HfZr2Nb2O10 (R-3m), -1% biaxial strain in the (0001) plane; SevenNet-0 (machine-learned potential); volume 11 Å³ per atom
CdSe (Fm-3m), +2.4% uniaxial strain along [111]; PET-OMat-S (machine-learned potential); volume 24 Å³ per atom [measured: unstrained CdSe (P63mc): volume 28.05 Å³/atom (diffraction)]
orthorhombic Ba2ZrTiO6 (Pmm2); DFT-PBE (remark: doubtful); volume 14 Å³ per atom
rhombohedral Ti2Si3C3Sn2 (R3m); PET-OMat-S (machine-learned potential); volume 16 Å³ per atom
L12 Ni3Ge, at 4 GPa; SCAN; volume 11 Å³ per atom
rhombohedral AgInNCl (R3m); PBE+D3(BJ); volume 17 Å³ per atom
Mo6Cu7 (R-3m), +1% biaxial strain in the (0001) plane; DFT (LDA); volume 13 Å³ per atom
tetragonal InCuO (P4_322), at 1.5 GPa; DFT-PBEsol; volume 17 Å³ per atom
monoclinic MgBiSbSe4 (C2/m), -1% axial strain in the [100] direction; DFT-PBE; volume 28 Å³ per atom
trigonal ordered W0.5Mo0.5Se2 (P-3m1); rev-vdW-DF2; volume 21 Å³ per atom
orthorhombic Zn4SSe2Te (Pmm2); Stillinger-Weber (force field); volume 24 Å³ per atom
infinite-layer CaCoO2 (P4/mmm), +2% axial strain in the [100] direction; DFT-PBEsol; volume 11 Å³ per atom
stannite Ag2CdSnSe4; DFT-PBEsol; volume 27 Å³ per atom
tetragonal LuVS4 (I4_1/amd), -1% axial strain in the [110] direction; DFT-r2SCAN; volume 23 Å³ per atom
monoclinic ZrGeSi4N8 (Pm), +2% axial strain in the [001] direction; DFT-PBE; volume 12 Å³ per atom
chalcopyrite cadmium tin diarsenide (I-42d); PET-OMAD-S (machine-learned potential); volume 28 Å³ per atom